Q: What does HSE06+D3(BJ) give for HfPt2Se4Te2 [Cm]?
A: The calculated band gap is 0.46 eV.

Q: What does HSE give for Cd2 Sr1 Te4 Y1 [No. 74] (Imma ordering, 62% unlike pairs)?
A: The calculated band gap is 0.00 eV.

Q: What does HSE give for Lu1 Nb2 Sc1 Si2 [No. 99]?
A: The calculated band gap is 0.00 eV.

Q: What does DD-RSH-CAM give for Cs2 Hg1 K2 Sb2 [No. 166]?
A: The calculated band gap is 1.77 eV.

Q: What does PBEsol+DMFT give for Ni7 W1 [No. 187] (under uniaxial strain of -3% in the [1-100] direction)?
A: The calculated band gap is 0.00 eV.

Q: What does LAK give for Cs1 In1 S2 [No. 166]?
A: The calculated band gap is 2.61 eV.

Q: What does optB88-vdW give for Hg3 Mg1 Te4 [No. 38]?
A: The calculated band gap is 0.00 eV.

Q: What does B1WC give for CuInTe2 [I-42d]?
A: The calculated band gap is 0.89 eV.
Experiment gives it a band gap of 0.96 eV.

Task: estimate the HSE result for Ti3Al [P63/mmc] (+3.6% shear strain between [1-100] and [0001]).
Answer: calculated band gap 0.00 eV
Experimentally, unstrained Ti3Al (P63/mmc) has a band gap of 0 eV (metallic, no gap).

Q: What does LDA (VWN) give for Ga5 Ru1 U1 [No. 123] (remark: not the ground state)?
A: The calculated band gap is 0.00 eV.

Task: estimate the rev-vdW-DF2 result for α-N [No. 205] (under uniaxial strain of -2.4% in the [110] direction).
Answer: calculated band gap 7.01 eV
Experimentally, N2 (Pa-3) has an optical gap of 8.5 eV (film, 6 K, VUV absorption).

Q: What does HSE give for InVO4-III (under 15 GPa pressure)?
A: The calculated band gap is 3.59 eV.